First-principles data

With r²SCAN+rVV10 with HSE06 band edges, we obtain for substitutional silicon on the arsenic site (Si_As) in Ba2SrAs4 (space group Fdd2) (16b position, fractional coordinates 0.08, 0, 0.01, optimal growth conditions for forming the defect) a defect formation energy ΔH_D,q (q = +1, E_F = E_V) of 1.34 eV, a defect formation energy ΔH_D,q (q = 0, E_F = E_V) of 1.63 eV and a defect formation energy ΔH_D,q (q = -1, E_F = E_V) of 2.38 eV.
Calculations on the neutral nitrogen vacancy (V_N) in Zr3CN2 (space group Immm) (N-rich) with r2SCAN meta-GGA yield a defect formation energy without geometry optimisation of 3.89 eV and a change in total magnetic moment of 0.0 Bohr magnetons.
With r²SCAN with HSE06 band edges, we obtain for substitutional oxygen on the nitrogen site (O_N) in Zn4P6N12S (space group I-43m) a transition level ε(+/−) measured from the VBM of 4.07 eV and a transition level ε(+/−) measured down from the CBM of 1.75 eV.
With r²SCAN+rVV10, we obtain for HgCd3Te4 (space group P-4m2) a convex hull distance ΔE_hull of 3 meV per atom, a cohesive energy of 2.27 eV atom⁻¹, a density of 6.28 g/cm^3 and a DFT+SOC formation energy of -0.423 eV atom⁻¹.
With HSE06 hybrid DFT, we obtain for F on Se's site in BaLaAuSeS2 (space group Cmcm) a transition level ε(+/−) measured from the VBM of 1.50 eV and a transition level ε(+/−) measured down from the CBM of 0.93 eV.
Calculations on substitutional tin on the indium site (Sn_In) in CuInW2O8 (space group C2/c) with r²SCAN with HSE06 band edges (remark: further charges may be stable) yield a transition level ε(+/−) measured from the VBM of 1.18 eV and a transition level ε(+/−) measured down from the CBM of 0.51 eV.
With r2SCAN meta-GGA, we obtain for the (1 0 1) surface plane of BaAg2Ge2 (space group I4/mmm) (terminated by half a plane of Ba, with Ag beneath) a shift of the outer Ba atoms toward the vacuum, relative to the slab midplane of -0.16 Å.
With r²SCAN+rVV10 with HSE06 band edges, we obtain for substitutional iron on the indium site (Fe_In) in In2GeSe (space group I-42d) (Δμ at the growth limit of lowest defect ΔH_f) (remark: further charges may be stable) a formation energy for E_F in the middle of the band gap of 1.68 eV.
Calculations on the (10-11) surface of Zr2TlC (space group P63/mmc) (ending in Tl over Zr and C) with r2SCAN meta-GGA yield a vacuum work function of 3.72 eV.
With r2SCAN meta-GGA, we obtain for the (1 1 1) surface plane of Sc6Ga2O (space group Fm-3m) (terminated by half a plane of O, with Sc3Ga beneath) an azimuthally averaged tensile surface stress of 0.1 N/m.
Calculations on GaSnBiTe (space group R3m) with HSE06 hybrid DFT yield a computed monolayer band gap of 0.68 eV.
With r²SCAN with HSE06 band edges, we obtain for C on O's site in HfNb3O6 (space group R-3) (site 18f at 0.02 0.2 0.67) an unpaired-spin count for q = +2 of 0.00, an unpaired-spin count for q = +1 of 1, an unpaired-spin count for q = 0 of 0.00, an unpaired-spin count for q = -1 of 1 and an unpaired-spin count for q = -2 of 0.00.
With HSE06 hybrid DFT, we obtain for F on Se's site in GaSe (space group C2/m) (site 4i at 0.34 0 0.94) a transition level ε(+/−) measured from the VBM of 1.34 eV and a transition level ε(+/−) measured down from the CBM of 0.81 eV.
Calculations on the (10-2) surface of C16H10AgClN2O4 (space group Pc) (ending in H over H and C, from the bulk band edges) with r²SCAN+rVV10 yield an electron affinity (EA) of 3.68 eV.
With r2SCAN meta-GGA, we obtain for a configurationally random alloy of BaxSr1−xMoO4 (x = 0.65) (space group I4_1/a) a mean atomic volume of 16.0 Å3/atom.
With r2SCAN meta-GGA, we obtain for the (101) surface of BaCaV2O7 (space group Pnma) (ending in 2 O over Ca) a surface formation energy of 0.56 J/m2.
Calculations on Sb2TeSe2 (space group R3m) with r²SCAN+rVV10 yield a mean atomic volume of 29.0 Å3/atom. In experiments on Sb2TeSe2 (R3m), the volume is 28.79 Å³/atom (diffraction).
Calculations on substitutional neodymium on the hafnium site (Nd_Hf) in zircon-type HfSiO4 with r²SCAN with HSE06 band edges (remark: further charges may be stable) yield a number of unpaired electrons outside 4f shells in charge state 0 of 1 and a number of unpaired electrons outside 4f shells in charge state -1 of 0.00.
With DD-RSH-CAM, we obtain for O on F's site in α-AlF3 (space group R-3c) a transition level ε(+/0) measured from the VBM of 5.41 eV, a transition level ε(+/0) measured down from the CBM of 10.22 eV, a transition level ε(0/−) measured from the VBM of 9.00 eV and a transition level ε(0/−) measured down from the CBM of 6.63 eV.
Calculations on the (1 0 0) surface plane of La4Cu3MoO12 (space group P2_1/m) (terminated by 4 O, with 2 Cu beneath, from the bulk band edges) with r2SCAN meta-GGA yield an IP of 5.49 eV.
Calculations on substitutional aluminum on the silicon site (Al_Si) in low quartz (SiO2) with HSE06 hybrid DFT (remark: further charges may be stable) yield a ZPL (e⁻ capture at q = 0) of 6.45 eV, a Franck-Condon shift d_FC for capture of an electron by a center of charge 0 of 1.31 eV, a ⟨ħω⟩ (e⁻ capture, initial q = 0) of 93 meV, a HR factor S, lower limit (e⁻ capture, charge state 0) of 14.2, a classical NMP barrier (e⁻ capture, initial charge state 0) of 5.01 eV and an E_em (radiative e⁻ capture, initial charge 0) of 5.13 eV.
With r2SCAN meta-GGA, we obtain for the (0 1 0) surface plane of D0a NbNi3 (NbNi-terminated, with 2 Ni beneath) a vacuum work function of 3.68 eV.
Calculations on the (0 0 1) surface plane of BeZnSi2P4 (space group I-4) (terminated by half a plane of ZnSi, with 2 P beneath, from the bulk band edges) with HSE06 hybrid DFT yield an IP of 5.12 eV.
Calculations on substitutional fluorine on the oxygen site (F_O) in Zn2Te3O8 (space group C2/c) (8f site at (0.2, 0.39, 0.19), most favorable growth conditions for the defect) with r²SCAN with HSE06 band edges yield a formation energy for E_F in the middle of the band gap of 0.53 eV.